Computed values

Ni7Cu3Te2 (#115); PBE; atomic volume: 15.0 A^3/atom
MgB2N2 (#166); HSE06; atomic volume: 7.1 A^3/atom
HgNi2SbTe2 (#194); r2SCAN; atomic volume: 24.4 A^3/atom
MnAsO4 (manganese(III) arsenate) (#15); r2SCAN; atomic volume: 11.8 A^3/atom; vs experimental value: MnAsO4 (P21/c): volume = 11.89 Å³/atom (293 K, diffraction)
AlSbO4 (aluminum antimonate) (#113); PBE; atomic volume: 10.6 A^3/atom
NaCl-type yttrium bismuthide; r2SCAN+rVV10; atomic volume: 31.1 A^3/atom
Y2Cu15Al2 (R-3m); r2SCAN; atomic volume: 13.7 A^3/atom
VBO4 (#82); PBEsol; atomic volume: 15.0 A^3/atom
Cr3F8 (Immm); r2SCAN; atomic volume: 12.8 A^3/atom
ThUBiN (#129); r2SCAN; atomic volume: 24.6 A^3/atom
KHgAs (#129); r2SCAN; atomic volume: 28.1 A^3/atom; vs experimental value: KHgAs (P63/mmc): volume = 29.24 Å³/atom (diffraction)
CaZnO2 (R-3m); r2SCAN; atomic volume: 11.5 A^3/atom
RbAuSe2 (#71); r2SCAN+rVV10; atomic volume: 28.6 A^3/atom
ZrMo3 (Pm-3n); r2SCAN; atomic volume: 17.4 A^3/atom
Ba2InBSe5 (#26); r2SCAN; atomic volume: 30.4 A^3/atom
Ti2TcMn (#225); PBEsol; atomic volume: 13.6 A^3/atom
Pa2UAl (#131); r2SCAN; atomic volume: 22.6 A^3/atom
Lu2YIr (#62); r2SCAN; atomic volume: 25.3 A^3/atom
S8I (#2); r2SCAN+rVV10; atomic volume: 28.6 A^3/atom
CaC2 (calcium acetylide) (#12); r2SCAN; atomic volume: 16.2 A^3/atom; vs experimental value: CaC2 (P-1): volume = 16.32 Å³/atom (diffraction)
ScCoRhGa4 (#123); r2SCAN; atomic volume: 15.1 A^3/atom
Rb2KIrO6 (#12); r2SCAN; atomic volume: 17.3 A^3/atom
UFe2P2 (#139), spin-restricted; r2SCAN; atomic volume: 13.2 A^3/atom
K2Pt5Cl12 (P-1); r2SCAN+rVV10; atomic volume: 24.3 A^3/atom
Ba2Sr(O2)3 (#71); HSE06; atomic volume: 15.7 A^3/atom
Li2PdCr2O8 (#2); r2SCAN; atomic volume: 12.2 A^3/atom
BaZnSi (P63/mmc); r2SCAN; atomic volume: 26.9 A^3/atom; vs experimental value: volume = 26.90 Å³/atom (diffraction)
Na3BS3 (sodium orthothioborate) (#190); PBE; atomic volume: 22.4 A^3/atom; vs experimental value: Na3BS3 (C2/c): volume = 20.90 Å³/atom (diffraction)
Eu4O3Br2 (#164); PBE; atomic volume: 22.3 A^3/atom
Pb2CdWO6 (#31); r2SCAN+rVV10; atomic volume: 14.3 A^3/atom
TiVAl6 (#123); r2SCAN; atomic volume: 15.0 A^3/atom
CsCrIBr2 (#123); r2SCAN+U+rVV10; atomic volume: 32.4 A^3/atom